Simulation summary

Q: What does r2SCAN meta-GGA give for monoclinic LaAs2 [P2_1/c, no. 14]?
A: The volume is 25.5 Å³/atom.
As measured, LaAs2 (Cc) has a volume of 24.90 Å³/atom (295 K, diffraction).